Calculated properties

Q: What does DFT-HSE06 give for Na7Lu8AuS16 (C2/m) (no spin)?
A: The cell volume per atom is 21.9 Å3/atom.

Q: What does r2SCANh give for Ga₁₆AsN₁₅ (P3m1)?
A: The cell volume per atom is 11.8 Å3/atom.

Task: estimate the DFT-r2SCAN result for LaMg2Ga2 (P4/mmm).
Answer: cell volume per atom 23.1 Å3/atom

Task: estimate the DFT-r2SCAN result for M'-TaYO₄.
Answer: cell volume per atom 12.3 Å3/atom
When it is measured, the volume is 12.21 Å³/atom (diffraction).